Computed values

When Mo2AlCu [Pmm2] (under 8 GPa) is calculated with SevenNet-0 (machine-learned potential) (remark: doubtful: it relaxed to a cell whose proportions differ from the given one's by over 8%), the volume per atom is 13.9 Å3/atom. When half-Heusler MgCuSn is calculated with PW91, the volume per atom is 20.3 Å3/atom. Measurements on it find a volume of 20.09 Å³/atom (diffraction).